Calculated properties

Within AM05, Rb2CaZn2Se4 (C2/m, no. 12) is found to have a theoretical widest gap near the Fermi level of 1.918 eV and a theoretical gap between filled and empty levels of 1.918 eV.

Within DFT-r2SCAN, Au on the Ag site (AuAg) (6-fold site) in Ag4TeO4S (P213, no. 198) (substitution level 1/16) is found to have a theoretical widest gap near the Fermi level of 1.255 eV and a theoretical gap between filled and empty levels of 1.255 eV.

Experimentally, undoped InSe (P-6m2) has a band gap of 1.31 eV (4 K, near-band-edge photoluminescence peak). Within DFT-HSE06, Cu substituting for In (site 2 of 2) in epsilon-InSe (P-6m2) (1 in 16) is found to have a theoretical widest gap near the Fermi level of 0.564 eV and a theoretical gap between filled and empty levels of 0.444 eV.

ordered Hf0.5Zr0.5SSe (P2/m, no. 10) was studied in MS-PBEl, where its theoretical widest gap near the Fermi level equals 0.704 eV and its theoretical gap between filled and empty levels equals 0.704 eV.